{"formula": "Co₄HfGe₆", "sg": "I4̄2m, no. 121", "case": "-0.5% strain applied along the [110] axis", "xc": "r2SCAN", "near-Fermi-level density of states (DOS, window half-width ≈ 0.4 eV) [states/eV per atom]": 0.481, "strain energy [meV atom⁻¹]": 0.120, "uniaxial tensile stress (negative in compression) [GPa]": -0.468}
{"formula": "TiAlAgSe₄", "sg": "I4̄, no. 82", "case": "in the unit cell of AgAlSnSe₄", "xc": "HSE03", "calculated band gap E_g [eV]": 1.8}
{"formula": "nickel titanate", "sg": "R32, no. 155", "xc": "HSE06", "remark": "not the ground state", "maximum local spin moment [Bohr magnetons]": 1.701, "experiment": "NiTiO3 (R-3): ordered moment 2.25 μB (powder, for Ni, neutron diffraction)"}
{"formula": "brookite TiO2", "sg": "Pbca", "case": "-0.75% uniaxial strain along [100]", "xc": "B3PW91", "calculated band gap E_g [eV]": 4.1, "experiment": "unstrained TiO2 (brookite, Pbca): band gap 3.2 eV (direct)"}
{"formula": "V₃Zr", "sg": "P4/nmm, no. 129", "xc": "LDA", "near-Fermi-level density of states (DOS, window half-width ≈ 0.2 eV) [states/eV per atom]": 1.405}
{"formula": "ThTeF₂", "sg": "Pmmn, no. 59", "xc": "r2SCAN", "median optical transition energy E_med [eV]": 5.032}
{"formula": "HgCu₂SiSeS₂Te", "sg": "Cm, no. 8", "xc": "PET-OMAD-S (machine-learned potential)", "E_form [eV atom⁻¹]": -0.3}
{"formula": "Zr2TiCo3Cu6", "sg": "Fmmm", "xc": "HSE06", "near-Fermi-level density of states (DOS, window half-width ≈ 0.4 eV) [states/eV per atom]": 0.256}
{"formula": "Nb2Se3", "sg": "P21/m", "case": "+3.6% biaxial strain in the (100) plane", "xc": "r2SCAN+SOC", "near-Fermi-level density of states (DOS, window half-width ≈ 0.2 eV) [states/eV per atom]": 0.505}
{"formula": "MgZrNi", "sg": "P-62m", "xc": "r2SCAN", "calculated band gap E_g [eV]": 0.0}
{"formula": "Sn₅S₂SeTe₂", "sg": "R3̄m, no. 166", "case": "under biaxial strain of -0.8% in the (0001) plane", "xc": "HSE06", "calculated band gap E_g [eV]": 0.0}
{"formula": "Bi2S3O10", "sg": "C2/c", "xc": "r2SCAN", "m_e* [m0]": 1.26}
{"formula": "Cd₂Hg₂S₃Te", "sg": "Cm, no. 8", "case": "in the unit cell of Hg₂Zn₂S₃Te", "xc": "PBEsol", "remark": "doubtful: the cells may differ in a second way, such as a distortion that only some of them made, so their differences needn't come from the stated change", "optical reflectance for 589 nm light [%]": 28.70, "RI at 589 nm": 3.194, "extinction coefficient k at 589 nm": 0.575, "RI at 193 nm": 1.986, "extinction coefficient k at 193 nm": 1.976}
{"formula": "Ga₂ZnCuRh₄", "sg": "P4/mmm, no. 123", "xc": "MS2", "remark": "doubtful: it includes the strain energy of another functional's geometry", "E_form [eV atom⁻¹]": -0.5}
{"formula": "Au2InGaTe4", "sg": "I-42m", "xc": "HSE06", "calculated band gap E_g [eV]": 0.0}
{"formula": "RuCo2NiGe2", "sg": "P3m1", "case": "on the lattice of RuCo2NiSi2", "xc": "r2SCAN", "remark": "doubtful", "local orbital moment on the most magnetic species [Bohr magnetons]": 0.026}
{"formula": "CuMnV₁₀Si₄", "sg": "I4̄2m, no. 121", "xc": "BEEF-vdW", "calculated band gap E_g [eV]": 0.0}
{"formula": "Y3PdNiCuSi3", "sg": "P-6", "case": "-1.2% biaxial strain in the (0001) plane", "xc": "r2SCAN+rVV10", "V/N [Å^3/atom]": 17}
{"formula": "Pd₇Fe", "sg": "Fm3̄m, no. 225", "case": "under biaxial strain of +1.5% in the (110) plane", "xc": "HSE06", "net spin moment [μB/atom]": 0.7}
{"formula": "SnIr", "sg": "P2₁/c, no. 14", "xc": "PBEsol", "V/N [Å^3/atom]": 17, "experiment": "SnIr (P63/mmc): volume 19.05 Å³/atom (diffraction)"}
{"formula": "Sn₂ZrS₂Se₄", "sg": "Cm, no. 8", "case": "P = 1 GPa", "xc": "optPBE-vdW", "V/N [Å^3/atom]": 26}
{"formula": "Hf₃Sr₄O₁₀", "sg": "I4/mmm, no. 139", "case": "P = 5 GPa", "xc": "HSE06", "calculated band gap E_g [eV]": 5.3}
{"formula": "C6H18Cr2N12", "sg": "R-3", "case": "at 4 GPa", "xc": "r2SCAN", "maximum local spin moment [Bohr magnetons]": 2.667}
{"formula": "SnAg₃Pt₁₂", "sg": "P4/mmm, no. 123", "case": "in the unit cell of Ni₁₂Ag₃Sn", "xc": "PBEsol", "average nearest-neighbour interatomic distance [angstrom]": 2.564, "average of the 12 shortest interatomic distances from the Pt site [angstrom]": 2.572}
{"formula": "Pt₃Co", "sg": "Pm3̄m, no. 221", "xc": "BEEF-vdW", "V/N [Å^3/atom]": 15, "experiment": "volume 14.06 Å³/atom (diffraction)"}
{"formula": "CmPd₃", "sg": "Pm3̄m, no. 221", "xc": "HSE12s", "net spin moment [μB/atom]": 0.0}
{"formula": "Sn₂Mn₂Lu", "sg": "I4/mmm, no. 139", "xc": "LDA", "remark": "not the ground state", "net spin moment [μB/atom]": 0.9}
{"formula": "InAgAuCu", "sg": "Pmm2, no. 25", "xc": "r2SCAN", "optical reflectance for 589 nm light [%]": 74.97, "extinction coefficient k at 589 nm": 3.349, "RI at 193 nm": 1.109, "extinction coefficient k at 193 nm": 1.504}
{"formula": "Ba5Cd", "sg": "C2/m", "xc": "PBEsol", "V/N [Å^3/atom]": 50}
{"formula": "WC-type tantalum carbide", "xc": "r2SCAN", "V/N [Å^3/atom]": 11, "experiment": "TaC (Fm-3m): volume 11.04 Å³/atom (diffraction)"}
{"formula": "HfCd₄SiO₈", "sg": "P2/m, no. 10", "xc": "HSE06@PBE", "calculated band gap E_g [eV]": 2.7}
{"formula": "AlZr₂C MAX phase", "sg": "P6₃/mmc, no. 194", "xc": "RPA@r2SCAN", "E_form [eV atom⁻¹]": -0.8}